Tb3Si2S8I (C2/c): theory against experiment

Volume
- experiment: 22.37 Å³/atom (diffraction)
- calculated, r²SCAN: 22.6 Å³/atom
- calculated, r2SCAN+rVV10: 22.28 Å³/atom

Density
- experiment: 4.858 g/cm³ (single crystal, calculated from X-ray cell)
- calculated, r²SCAN: 4.8 g/cm³
- calculated, r2SCAN+rVV10: 4.88 g/cm³